{"compound": "magnesium beryllium tin arsenide MgBeSn2As4", "space_group": "I-4, No. 82", "method": "r2SCAN+rVV10", "mass density [g/cm^3]": 4.82, "ΔE vs. competing phases [meV atom⁻¹]": 23, "cohesive energy per atom [eV/atom]": 3.41}
{"compound": "MnP-type IrSi", "space_group": "Pnma", "method": "r2SCAN meta-GGA", "spin polarization P of the electric current (P < 0 for minority spin) [%]": 0.00, "lowest intraband plasma frequency over all polarization directions [eV]": 1.84, "maximum plasma frequency over all directions [eV]": 5.66, "product of bulk resistivity and electron mean free path [10⁻¹⁶ Ω m²]": 17.1, "best-axis resistivity scaling figure of merit ρ0 × λ [10⁻¹⁶ Ω m²]": 8.2, "ρ0λ along the worst transport axis [10⁻¹⁶ Ω m²]": 67.6}
{"compound": "CuGeInTe4", "space_group": "I-4, No. 82", "method": "r2SCAN+rVV10", "mass density [g/cm^3]": 5.75, "ΔE vs. competing phases [meV atom⁻¹]": 18, "cohesive energy per atom [eV/atom]": 3.17}
{"compound": "tungsten phosphide WP4", "space_group": "C2/c, No. 15", "method": "r2SCAN meta-GGA", "enthalpy of formation [eV/atom]": -0.3}
{"compound": "Ga2SiTe", "space_group": "I-42d, No. 122", "method": "HSE06 hybrid DFT", "calculated minimum direct band gap [eV]": 1.54}
{"compound": "NaGd2CuS4", "space_group": "Cmcm", "system": "(130) surface", "method": "r2SCAN meta-GGA", "valence band maximum below the vacuum level [eV]": 4.7}
{"compound": "Lu2Mn3O14Sb3", "space_group": "C2/m, No. 12", "system": "neutral O monovacancy", "method": "r2SCAN+U", "change in total supercell magnetisation on introducing a vacancy [μB]": 0.00}
{"compound": "cesium mercury telluride Cs2HgTe", "space_group": "Fm-3m, No. 225", "system": "neutral Te monovacancy", "method": "r2SCANh", "change in total supercell magnetisation on introducing a vacancy [μB]": 0.00}
{"compound": "yttrium nitride Y3N2", "space_group": "R-3m, No. 166", "method": "r2SCAN+rVV10", "enthalpy of formation [eV/atom]": -1.6}
{"compound": "BiIn3S4", "space_group": "Cc", "system": "interstitial Al", "method": "a hydrogen-like model (on r2SCAN+rVV10's band mass)", "remark": "a hydrogen-like estimate", "donor level below the CBM (DD-RSH-CAM) [eV]": 0.01}
{"compound": "silver bismuth oxide Ag3BiO3", "space_group": "I4_1, No. 80", "method": "r2SCAN meta-GGA", "shear modulus G [GPa]": 18, "Young's modulus (Y) [GPa]": 50}
{"compound": "BaGa4Se7", "space_group": "Pc", "observed": "band gap = 2.91 eV (80 K)", "method": "HSE06 hybrid DFT", "calculated band-gap energy [eV]": 2.6}
{"compound": "manganese cobalt silicide Mn3CoSi", "space_group": "P2_13, No. 198", "system": "(221) facet", "method": "r2SCAN meta-GGA", "O adsorption energy (r2SCAN) [eV]": -1.66, "N adsorption energy (r2SCAN) [eV]": -1.88, "r²SCAN adsorption energy difference ΔE_N* − ΔE_O* [eV]": -0.214}
{"compound": "Bi2SbSe3", "space_group": "P-3m1, No. 164", "method": "r2SCAN+rVV10", "elongation of the equilibrium morphology": 1, "flatness of the crystal's equilibrium form": 3.37, "relative area of the most exposed facet family in the Wulff construction [%]": 61, "average surface energy γ_avg of the Wulff particle [J m-2]": 0.31, "ΔEf (5 nm particle) [eV/atom]": -0.267, "equilibrium crystal shape (ECS) sphericity Ψ": 0.73}
{"compound": "La2MgGeO6", "space_group": "R-3", "system": "neutral Mg vacancy, Mg-rich", "method": "r2SCAN meta-GGA", "formation energy [eV]": 9.0}
{"compound": "intermetallic ErLu2Fe9", "space_group": "R-3m, No. 166", "method": "r2SCAN meta-GGA", "shear modulus G [GPa]": 59, "Young's modulus (Y) [GPa]": 152}
{"compound": "yttrium telluride Y3Te2", "space_group": "C2/m, No. 12", "method": "r2SCAN+rVV10", "magnetization M [μ_B/atom]": 0.0}
{"compound": "NbMo", "space_group": "Pm-3m", "system": "(001) surface, sites: 2", "method": "RPA, on RPBE's structures", "RPA adsorption energy of CO [eV]": -2.10}
{"compound": "Cu2S2Se2SiZn", "space_group": "C2, No. 5", "system": "Au replacing Cu", "method": "the study of a defect (r2SCAN, against HSE06's band edges)", "defect formation energy at mid-gap under the most favorable growth conditions [eV]": 1.17}
{"compound": "AsGa3SeTe2", "space_group": "Cm, No. 8", "system": "Zn replacing Ga", "method": "r2SCAN+rVV10, against HSE06's band edges", "deepest defect level measured from the nearest band edge [eV]": 0.36, "dopant acceptor level above the VBM [eV]": 0.36}
{"compound": "strontium iridium oxide SrIrO4", "space_group": "C2/c, No. 15", "method": "r2SCAN meta-GGA", "enthalpy of formation [eV/atom]": -1.6}
{"compound": "intermetallic BaAl4", "space_group": "I4/mmm, No. 139", "observed": "density = 3.54 g/cm³ (X-ray density)", "method": "DFT (PBEsol)", "mass density [g/cm^3]": 3.55, "ΔE vs. competing phases [meV atom⁻¹]": -90, "DOS at EF [per eV per atom]": 0.26}
{"compound": "holmium molybdenum selenide HoMo6Se8", "space_group": "R-3, No. 148", "system": "(10-11) facet", "method": "r2SCAN meta-GGA", "WF [eV]": 4.8}
{"compound": "strontium manganese nitride Sr8Mn3N8", "space_group": "C2/m, No. 12", "method": "r2SCAN+U", "enthalpy of formation [eV/atom]": -0.7}
{"compound": "AlLi4O12PSi2Ti", "space_group": "Cc, No. 9", "method": "r2SCAN meta-GGA", "mass density [g/cm^3]": 2.90, "ΔE vs. competing phases [meV atom⁻¹]": 100, "cohesive energy per atom [eV/atom]": 5.73}
{"compound": "Sr24Hf5ZrO36", "space_group": "P-3", "system": "(10-10) surface", "method": "r2SCAN meta-GGA", "surface formation energy [J m-2]": 1.0}
{"compound": "copper molybdenum oxide Cu2MoO4", "space_group": "Fddd, No. 70", "system": "Cr replacing Mo", "method": "r2SCAN, against HSE06's band edges", "acceptor transition level relative to the valence band maximum [eV]": 1.61, "deepest defect level measured from the nearest band edge [eV]": 0.93}
{"compound": "calcium aluminum oxide Ca11Al14O32", "space_group": "C2, No. 5", "system": "(20-1) facet", "method": "r2SCAN meta-GGA", "remark": "may be polar", "surface formation energy [J m-2]": 1.3}
{"compound": "tantalum vanadium oxide TaV2O6", "space_group": "P4_2/mnm, No. 136", "method": "r2SCAN meta-GGA", "maximum local magnetic moment [μB]": 1.20, "saturation magnetisation μ_0M_s [T]": 0.37, "unsigned degree of spin polarisation at EF [%]": 100, "lowest energy among non-FM spin configurations, referenced to FM [meV per magnetic atom]": 33}
{"compound": "copper scandium selenide CuScSe2", "space_group": "C2/m, No. 12", "method": "r2SCAN+rVV10", "bulk elastic modulus [GPa]": 65}
{"compound": "perovskite CdCsF3", "system": "(110) facet", "method": "r2SCAN meta-GGA", "surface formation energy [J m-2]": 0.6}
{"compound": "intermetallic Ca2Pd2Ag", "space_group": "Immm, No. 71", "system": "(112) facet", "method": "r2SCAN meta-GGA", "WF [eV]": 3.3}